When inverse Heusler CoFe$_{2}$Ga is calculated with HSE (remark: doubtful: the run may have ended in a false, metastable or unconverged electronic or spin state), the minimum optical phonon frequency ω$_{min}$ at the Γ point (imaginary modes negative) is 117.5 cm-1. We ran rVV10 on Ge$_{5}$S$_{5}$SnTe (#156) (-3.6% biaxial strain in the (0001) plane) and found that its minimum optical phonon frequency ω$_{min}$ at the Γ point (imaginary modes negative) is 18.10 cm-1. When As$_{2}$Cd$_{2}$Mg (#164) is calculated with GGA-PBEsol, the V/N is 21.8 Å³/atom. When CsGaInO$_{4}$Rb (#82) (at 3 GPa) is calculated with MN15-L, the calculated energy band gap is 3.11 eV. We ran GGA-PBEsol on As$_{3}$Ga$_{2}$In$_{2}$Sb (#38) and found that its V/N is 26.9 Å³/atom. When Cd$_{3}$STe$_{3}$Zn (#25) (-2% uniaxial strain along [001]) is calculated with PET-OMat-S (machine-learned potential), the minimum optical phonon frequency ω$_{min}$ at the Γ point (imaginary modes negative) is 31.24 cm-1. When A15 PdV$_{3}$ (#223) is calculated with HSE (remark: doubtful: the k-mesh, or the interpolation on it, may be too coarse; without LO-TO splitting), the top zone-centre optical mode is 271 cm-1. We ran HSE on Mg$_{3}$Pb$_{4}$Se$_{2}$Te$_{5}$ (#160) and found that its electron effective mass is 0.63 m_0. When CSi$_{6}$Sn (#111) (-2.4% biaxial strain in the (001) plane) is calculated with BLYP, the V/N is 19.3 Å³/atom. When Nb2NiRh3Al6 (I4mm) is calculated with r²SCAN, the density of states within about 0.4 eV of the Fermi energy is 0.406 states/eV per atom, the highest phonon frequency at q = 0 for the cell used in the calculation is 393.0 cm-1 and the energy relative to the composition-weighted average of NbNi$_{2}$Al$_{3}$ and NbRh$_{2}$Al$_{3}$ in their P4/mmm forms is 15.47 meV per atom. We ran GGA-PBEsol on CdTe (Cm) and found that its calculated energy band gap is 0.67 eV. Measurements on CdTe (F-43m) find a band gap of 1.49 eV (300 K). We ran r²SCAN on Cs2K2ZnP2 (R-3m) (-0.75% biaxial strain in the (11-20) plane) and found that its static dielectric constant κ is 8.8. When Al$_{4}$Co (#139) (+2.25% shear strain between [110] and [001]) is calculated with rSCAN, the density of states within about 0.2 eV of the Fermi energy is 0.393 states/eV per atom. We ran rev-vdW-DF2 on LaRu$_{2}$Zn$_{3}$ (#191) and found that its density of states within about 0.2 eV of the Fermi energy is 0.792 states/eV per atom. We ran HSE12s on Ge$_{2}$Ni$_{2}$PdPt (#99) and found that its calculated energy band gap is 0.00 eV. When LiO (#187) is calculated with WC, the V/N is 8.4 Å³/atom. In the lab, LiO (P63/mmc) shows a volume of 8.47 Å³/atom (diffraction). When AgLuPd$_{2}$ (#123) is calculated with r²SCAN+D3(BJ)-ATM+SOC, the V/N is 17.0 Å³/atom. We ran PET-OMat-S (machine-learned potential) on ScCuOS (P4/nmm) and found that its K$_{0}$ is 97 GPa. We ran r²SCAN+D3(BJ) on CuInSe2 (Pm) (at 0.5 GPa) (remark: without LO-TO splitting) and found that its top zone-centre optical mode is 226 cm-1. In experiments on CuInSe2 (I-42d) at ambient pressure, the highest zone-centre phonon is 212 cm⁻¹ (unpolarised far-infrared reflectivity). We ran r²SCAN+D4+SOC on Au$_{5}$Cu (#123) and found that its V/N is 16.2 Å³/atom. We ran PET-OMat-S (machine-learned potential) on HgTe$_{3}$Zn$_{2}$ (#5) and found that its K$_{0}$ is 34 GPa. We ran PET-OMAD-S (machine-learned potential) on Ga$_{3}$Y$_{2}$Zn (#156) and found that its V/N is 19.5 Å³/atom. We ran r²SCAN on Zr3NiO (Cmcm) (+1% biaxial strain in the (001) plane) and found that its V/N is 16.2 Å³/atom. When CsO$_{8}$S$_{2}$Y (#164) is calculated with GGA-PBEsol (remark: without LO-TO splitting), the top zone-centre optical mode is 1260 cm-1. We ran r²SCAN on CoLa$_{2}$NiO$_{6}$ (#148) (+2.4% shear strain between [11-20] and [1-100]) and found that its mean nearest-neighbour distance is 2.011 Å, its minimum first-shell coordination distance d$_{min}$ of Co is 1.886 Å and its d$_{max}$ from Co to its first coordination shell is 1.901 Å. When AsLi$_{2}$O$_{4}$Tl (#121) is calculated with r²SCAN, the length of lattice vector a is 5.358 Å, the c is 7.430 Å, the volumetric mass density is 5.561 g/cm3 and the mean nearest-neighbour distance is 1.928 Å. When Mg2Zn3O5 (R3m) is calculated with MACE-MPA-0 (machine-learned potential) (remark: without LO-TO splitting), the top zone-centre optical mode is 573 cm-1. We ran r²SCAN on KMg4Sb3 (R-3m) and found that its electron effective mass is 0.30 m_0. We ran GGA-PBEsol on Pd3Ag (C2/m) and found that its density of states within about 0.4 eV of the Fermi energy is 1.304 states/eV per atom and its highest phonon frequency at q = 0 for the cell used in the calculation is 224.5 cm-1. We ran HSE on Ga$_{3}$Ge$_{2}$RuSc$_{3}$ (#189) and found that its density of states within about 0.2 eV of the Fermi energy is 0.189 states/eV per atom. We ran r²SCAN+D3(BJ)-ATM on HfMgO$_{6}$Sc$_{2}$ (#148) and found that its directional harmonic mean hole mass ⟨1/m$_{h}$*⟩⁻¹ is 2.823 m_0. When TaRu2Ge (Fm-3m) is calculated with TM, the V/N is 14.6 Å³/atom.